* HfTiW2Mo2 [Imm2], biaxially strained by +1% in the (001) plane: DFT (PBEsol) volume 17.3 Å³/atom
* tantalum monoboride [Fm-3m]: SevenNet-l3i5 (machine-learned potential) volume 12.3 Å³/atom; vs experiment: TaB (Cmcm): volume = 11.21 Å³/atom (diffraction)
* PTO [I4/mcm]: DFT (PBE) volume 12.5 Å³/atom; vs experiment: PbTiO3 (P4mm): volume = 12.66 Å³/atom (90 K, diffraction)
* kesterite CZTSe [I-4]: DFT (PBEsol) volume 22.6 Å³/atom; vs experiment: Cu2ZnSnSe4 (I-42m): volume = 22.93 Å³/atom (diffraction)
* Sn2Pb3SSe4 [Cm]: DFT (r2SCAN) volume 28.4 Å³/atom
* tetragonal BTO, biaxially strained by +1% in the (001) plane: DFT (PBE) volume 13.5 Å³/atom; vs experiment: unstrained BaTiO3 (P4mm): volume = 12.81 Å³/atom (298 K, diffraction)
* BaZr3 [Fm-3m]: PBE+SOC volume 26.5 Å³/atom
* PbHgTe2 [R-3m], at 1 gigapascals: MACE-MPA-0 (machine-learned potential) volume 31.3 Å³/atom
* NbZrCN [P4/mmm]: MACE-MPA-0 (machine-learned potential) volume 11.8 Å³/atom
* TaNbC [P-3m1], biaxially strained by +1.5% in the (11-20) plane: DFT (PBE) volume 14.4 Å³/atom
* lithium hexafluoromanganate(IV) [P-421m]: DFT (PBEsol) volume 11.2 Å³/atom; vs experiment: Li2MnF6 (P-3m1): volume = 10.44 Å³/atom (diffraction)
* Pb3C2Ge [C2221]: DFT (PBE) volume 23.1 Å³/atom